Computed values

Compound  Space group  Case  expt.  Method  Result
Y2CuGaGe2  Imm2  -  -  DFT-r2SCAN  density 6.32 g/cc; decomposition energy ΔEd (compound minus competing phases) 10 meV/atom; cohesive energy 4.55 eV/atom; density of states at the Fermi energy 0.39 per eV per atom
zinc(II) sulfate  Cmcm  -  -  Boltzmann equation in the hybrid HSE06  HSE06 coherence fraction κC/(κP + κC) at 300 K 19.2 %; lattice thermal conductivity anisotropy ratio κ_max/κ_min at 300 K (BTE, HSE06) 1.39; HSE06-BTE phonon thermal conductivity at 300 K, minimised over all directions 1.57 W/(m·K); HSE06 average phonon linewidth-to-frequency ratio at 300 K 6.2 %; average lattice thermal conductivity at 300 K from the Boltzmann transport equation (HSE06) 1.85 W/(m·K)
Y3InSe6  Cmc2_1  -  -  r2SCAN+rVV10  net magnetic moment μ 0.00 μB/atom
ScTi2N3  Immm  -  -  isotropic Eliashberg theory in r2SCAN  r2SCAN-based critical temperature within the isotropic Migdal–Eliashberg formalism 4.3 K
Zr6ZnTe2  P-62m  -  -  DFT-r2SCAN  net magnetic moment μ 0.00 μB/atom
CaBe2Ge2-type SrPd2Sb2(103)  -  -  -  DFT-r2SCAN  specific surface energy 0.71 J/m^2
thulium monophosphide  Fm-3m  -  -  isotropic Eliashberg theory in r2SCAN  isotropic Eliashberg Tc 0.0 K
MgCd2Se3  Imm2  -  -  DFT-r2SCAN  E_f -1.00 eV/atom
beta-manganese(IV) oxide  P4_2/mnm  -  formation enthalpy = -520 kJ/mol (298 K, Kubaschewski thermochemical tables)  r2SCAN+U  E_f -1.84 eV/atom
rock-salt thorium nitride  Fm-3m  -  -  Eliashberg theory (on r2SCAN's linear response, with PBEsol's spin-orbit correction)  clean-limit coherence length (r2SCAN, with any SOC correction) 67 nm; λ⟨ω²⟩ (r2SCAN, with any SOC correction) 567 meV²; logarithmic average phonon frequency ω_log in r2SCAN, including any spin-orbit correction 20.6 meV
Na2ZnPtO4  P2/m  (111) surface  -  DFT-r2SCAN  ionisation energy 4.40 eV
NbMoS4  P-6m2  -  -  optB86b-vdW  calculated energy gap 0.00 eV